Compound & Space group & System & Theory & Remark & Result & experimental value \\
\hline
ordered NiGe$_{0.5}$Si$_{0.5}$ & Pmc2$_{1}$, No. 26 & - & PBE & - & d$_{max}$ from Si to its first coordination shell 2.781 angstrom & - \\
ordered W$_{0.5}$Mo$_{0.5}$N & Pmm2, No. 25 & -1.5% uniaxial deformation along [001] & MACE-MPA-0 (machine-learned potential) & - & strain-induced change in total energy 3.658 meV/atom; σ (uniaxial, tension positive) -8.077 GPa & - \\
Ba3ZrTi2O9 & Pmm2 & at 6 GPa & PBEsol & - & volume per atom 13 Å³ per atom & - \\
RuRh & C2 & at 8 GPa & PBE & - & calculated E$_{g}$ 0.0 eV & - \\
Pd4GeSi & Pmn21 & - & SevenNet-0 (machine-learned potential) & - & volume per atom 15 Å³ per atom & - \\
H$_{2}$FeO$_{2}$ & - & sheet & MACE-MPA-0 (machine-learned potential) & without LO-TO splitting & maximum zone-center phonon frequency (no LO-TO splitting) 3794 1/cm & - \\
VPtNi & Pmmm & - & PBE & - & calculated E$_{g}$ 0.0 eV & - \\
ordered SnSe$_{0.25}$S$_{0.75}$ & Pm-3m, No. 221 & at the lattice parameters of Pb$_{4}$SeS$_{3}$ & PBEsol & - & average distance from each atom to its closest neighbor 2.981 angstrom; Sn-site bond length averaged over the 6 nearest neighbours 2.981 angstrom & - \\
K2Hf2O5 & Pnna & -0.75% biaxial strain in the (001) plane & PBEsol & - & strain-induced change in total energy 1.281 meV/atom; average of the two in-plane principal stresses (tension taken as positive) -1.671 GPa & - \\
BiAsN$_{2}$F$_{2}$ & C2/c, No. 15 & - & PET-MAD-S 1.6+D3(BJ) (machine-learned potential) & - & isotropic shear modulus μ (Hill approximation) 27.08 GPa; modulus of elasticity (Hill average) 67.27 GPa; Poisson's ratio (Voigt–Reuss–Hill average) 0.242 & - \\
ordered Ba$_{0.5}$Ca$_{0.5}$TiO$_{3}$ & Amm2, No. 38 & -0.5% (001) biaxial strain & LDA & - & hole eff. mass (directional harmonic avg.) 1.283 m₀ & - \\
FeRuAl$_{2}$O$_{6}$ & C2/m, No. 12 & - & SCAN & - & magnetic moment 0.6 μB per atom & - \\
ordered Ta$_{0.5}$Nb$_{0.5}$N & P-62m, No. 189 & - & LDA & doubtful: it includes the strain energy of another functional's geometry & ΔH$_{f}$ -1.6 eV/atom & - \\
MoSeTe & P-6m2, No. 187 & - & LDA & - & hole eff. mass (directional harmonic avg.) 0.726 m₀; isotropic shear modulus μ (Hill approximation) 39.04 GPa; modulus of elasticity (Hill average) 93.21 GPa; elastic stiffness coefficient c$_{11}$ 168.2 GPa; elastic stiffness coefficient c$_{12}$ 39.11 GPa & - \\
MoB$_{2}$ & P6$_{3}$/mmc, No. 194 & +2.25% uniaxial deformation along [1-100] & PBEsol & - & calculated E$_{g}$ 0.0 eV & unstrained MoB2 (hexagonal, P6/mmm): band gap 0 eV (metallic, no gap) \\
NiCo$_{3}$Fe$_{2}$ & Cm, No. 8 & +2.25% (100) biaxial strain & PBE & - & DOS at E$_{F}$ 0.918 states/eV per atom; spin polarisation near the Fermi level -66.85 %; largest local spin magnetic moment μ$_{spin}$ 2.669 μ_B; average of the two in-plane principal stresses (tension taken as positive) 6.449 GPa & - \\
A15 AuNb$_{3}$ & - & - & PBE & - & DOS within ~0.2 eV of E$_{F}$ 1.444 states/eV per atom & - \\
InCr3O4Cl4 & - & sheet & HSE06 & - & calculated E$_{g}$ 3.7 eV & - \\
Nb$_{3}$CN$_{2}$ & P-3m1, No. 164 & - & PBE & - & calculated E$_{g}$ 0.0 eV & - \\
GaInO$_{3}$ & R-3, No. 148 & +2.4% (0001) biaxial strain & PBEsol & - & volume per atom 12 Å³ per atom & unstrained GaInO3 (P63/mmc): volume 11.42 Å³/atom (diffraction) \\
WTiZnO$_{6}$ & Cm, No. 8 & -1% uniaxial deformation along [100] & PBE & doubtful & hole eff. mass (directional harmonic avg.) 1.900 m₀ & - \\
V$_{2}$Se$_{5}$ & I4/mmm, No. 139 & - & MS2 & doubtful: it includes the strain energy of another functional's geometry & ΔH$_{f}$ -0.1 eV/atom & - \\
Sc2CO & R-3m & +1.6% biaxial strain in the (0001) plane, other dimensions held & PBEsol & - & DOS within ~0.2 eV of E$_{F}$ 0.077 states/eV per atom; strain-induced change in total energy 7.554 meV/atom; average of the two in-plane principal stresses (tension taken as positive) 6.602 GPa & - \\
ordered AlTe$_{0.25}$Se$_{0.25}$S$_{0.5}$ & P3m1, No. 156 & +0.75% uniaxial deformation along [1-100] & PBE+D3(BJ) & - & unit-cell parameter a 3.744 angstrom; c 16.12 angstrom; D$_{calc}$ 3.229 g/cc; average distance from each atom to its closest neighbor 2.440 angstrom; minimum first-shell coordination distance d$_{min}$ of S 2.366 angstrom; d$_{max}$ from S to its first coordination shell 2.374 angstrom & - \\